DFT results

1. LiIrSc2 (Fm-3m, cubic): DFT-PBEsol V/N 17 Å3/atom
2. Lu2Ge2O5 (P-3m1, trigonal): r2SCAN+rVV10 E_form -2.3 eV atom⁻¹
3. double perovskite Ba2ScNbO6 (Fm-3m): DFT (LDA) computed band gap 2.7 eV
4. Mn3OF5 (P-1, triclinic), +4.5% isotropic strain within the (001) plane: DFT-PBE (remark: not the ground state) net magnetic moment μ 1.6 μB/atom
5. BaWO3 (Pm-3m): DFT-PBEsol E_form -2.5 eV atom⁻¹
6. CdNi3O4 (Pm-3m): DFT-PBE (remark: doubtful) DOS spin polarization near E_F -60.11 %, highest spin magnetic moment among all atomic sites 1.662 μ_B
7. NbN (P63mc, hexagonal): LDA (VWN) density of states within about 0.2 eV of the Fermi energy 0.301 states/eV per atom, mean Fermi velocity ⟨v_F⟩ 3.190 10⁵ m/s
8. ZnNiB (Pmn21, orthorhombic): SevenNet-l3i5 (machine-learned potential) (remark: without LO-TO splitting) ω_max(Γ) 562 cm-1
9. PbI2, ultrathin sheet: HSE06@PBE E_vac − E_CBM 3.5 eV
10. Ge3Sn3N8 (P-6): DFT-PBE E_form 0.2 eV atom⁻¹
11. LaNdH6 (R-3m, rhombohedral), uniaxial [11-20] strain of -3%: DFT (LDA) computed band gap 0.0 eV
12. MoCuCo2 (P4/mmm, tetragonal): DFT-PBEsol V/N 12 Å3/atom
13. ScNbO4 (P-4m2), at 5 GPa: RPBE computed band gap 1.9 eV [expt.: ScNbO4 (P2/c): optical gap 4.8 eV (from a fit with excitons, not a Tauc plot, at room temperature, by diffuse reflectance, on a powder)]
14. Au (Fm-3m), at 16 GPa: DFT-PBE density of states within about 0.2 eV of the Fermi energy 0.273 states/eV per atom, mean Fermi velocity ⟨v_F⟩ 13.71 10⁵ m/s
15. RbInTi2O6 (I-42m, tetragonal), P = 4 GPa: WC computed direct band gap 1.685 eV
16. Mn6CuAlC2 (P4/mmm, tetragonal): DFT-PBEsol elastic stiffness coefficient c13 89.50 GPa, elastic stiffness coefficient c33 404.2 GPa, elastic stiffness coefficient c44 83.70 GPa, highest spin magnetic moment among all atomic sites 2.238 μ_B
17. LuNi4Sn (F-43m, cubic), +0.5% isotropic strain within the (001) plane: MACE-MPA-0 (machine-learned potential) V/N 14 Å3/atom [expt.: unstrained LuNi4Sn (F-43m): volume 14.18 Å³/atom (diffraction)]
18. Si2GeO6 (C222, orthorhombic): DFT-PBEsol (remark: doubtful) hole effective mass (harmonic mean over directions) 2.831 m₀
19. GeSi3 (P3m1, trigonal): DFT-PBEsol frequency of the lowest Γ-point optical mode (negative values denote imaginary frequencies) 82.61 cm-1
20. Rb8SnGeS8 (F-43m, cubic), uniaxial [001] strain of +1%: DFT-PBEsol computed direct band gap 2.022 eV
21. scheelite-type SmAsO4: DFT-PBEsol V/N 12 Å3/atom
22. PbSi5Ge6 (Cm, monoclinic): AM05 density of states within about 0.4 eV of the Fermi energy 0.072 states/eV per atom
23. TiTaW2Mo4 (P4/mmm, tetragonal), +1.5% isotropic strain within the (001) plane: EAM (force field) strain energy per atom 8.958 meV per atom, half-trace of the in-plane stress tensor (compression negative) 5.818 GPa
24. Mg3ZnO4 (R-3m, rhombohedral), uniaxial [11-20] strain of +0.5%: DFT-PBE frequency of the lowest Γ-point optical mode (negative values denote imaginary frequencies) 111.3 cm-1
25. L12-ordered Fe3Pd, P = 3 GPa: DFT-PBE computed band gap 0.0 eV
26. B2 NiAl (Pm-3m): BLYP V/N 13 Å3/atom [expt.: volume 11.96 Å³/atom (diffraction)]
27. GePbCSn (R3m, rhombohedral): DFT-r2SCAN E_form 0.8 eV atom⁻¹
28. Sr2ZrRuO6 (I4/m): DFT-PBE unit cell dimension a 5.704 Å, lattice constant c 8.169 Å, mass per unit volume 5.793 g cm⁻³, nearest-neighbor distance averaged over all atoms 2.138 Å
29. fcc Pd: DFT-PBEsol elastic stiffness coefficient c44 76.34 GPa [expt.: C44 71.73 GPa (fcc, single crystal, 300 K, adiabatic)]
30. K2BaMgP2O8 (P-3m1, trigonal): DFT (LDA) (remark: doubtful: it includes the strain energy of another functional's geometry) E_form -2.9 eV atom⁻¹
31. Y4Sc3InN8 (P2/m, monoclinic): PET-OMat-S (machine-learned potential) V/N 13 Å3/atom
32. VWO5 (I4mm): DFT-r2SCAN (remark: doubtful) highest spin magnetic moment among all atomic sites 0.846 μ_B